First-principles data

When GaBPSb (P3m1, trigonal) (+0.8% (10-10) biaxial strain) is calculated with LDA (remark: without LO-TO splitting), the highest optical phonon frequency at Γ is 665 cm^-1. In the lab, CuInO2 (3-layer polytype, R-3m) shows a highest zone-centre phonon of 678 cm⁻¹ (powder, Raman). We ran PET-MAD-S 1.6 (machine-learned potential) on 2H-CuInO<sub>2</sub> (remark: without LO-TO splitting) and found that its highest optical phonon frequency at Γ is 713 cm^-1. We ran Stillinger-Weber (force field) on a 2D slab of MoTe<sub>2</sub> (biaxial strain ε<sub>∥</sub> = +0.5%) (remark: without LO-TO splitting) and found that its highest optical phonon frequency at Γ is 331 cm^-1. We ran PET-OMAD-S (machine-learned potential) on ordered Ge<sub>0.5</sub>Si<sub>4.5</sub>C (Cm, monoclinic) (remark: without LO-TO splitting) and found that its highest optical phonon frequency at Γ is 731 cm^-1. In experiments on unstrained Si (4-layer polytype, P63/mmc), the highest zone-centre phonon is 516 cm⁻¹ (powder, Raman at room temperature). We ran SCC-DFTB (tight binding) on 2H-Si (+1.2% (0001) biaxial strain) (remark: without LO-TO splitting) and found that its highest optical phonon frequency at Γ is 503 cm^-1. When LaMn<sub>4</sub>Zn<sub>8</sub> (I4/mmm, tetragonal) is calculated with PET-OMat-S (machine-learned potential) (remark: without LO-TO splitting), the highest optical phonon frequency at Γ is 275 cm^-1. We ran GFN1-xTB (tight binding) on PbSe (Cmcm, orthorhombic) (remark: doubtful: it relaxed to a cell whose proportions differ from the given one's by over 8%; without LO-TO splitting) and found that its highest optical phonon frequency at Γ is 188 cm^-1. When TaWMo<sub>2</sub> (P2/m, monoclinic) is calculated with GGA-PBE (remark: without LO-TO splitting), the highest optical phonon frequency at Γ is 234 cm^-1. When TiTaRu<sub>2</sub> (Fm-3m, cubic) (P = 12 GPa) is calculated with GGA-PBE (remark: without LO-TO splitting), the highest optical phonon frequency at Γ is 233 cm^-1. We ran GGA-PBEsol on VCoSi (F-43m, cubic) (ε<sub>biax</sub> = -3% in the (001) plane, all other strains zero) (remark: without LO-TO splitting) and found that its highest optical phonon frequency at Γ is 418 cm^-1. When ordered In<sub>0.5</sub>Al<sub>1.5</sub>O<sub>3</sub> (R3, rhombohedral) (-2% (0001) biaxial strain) is calculated with GGA-PBEsol (remark: without LO-TO splitting), the highest optical phonon frequency at Γ is 733 cm^-1. When CuAu-ordered GaAs<sub>0.5</sub>P<sub>0.5</sub> is calculated with r²SCAN (remark: without LO-TO splitting), the highest optical phonon frequency at Γ is 350 cm^-1.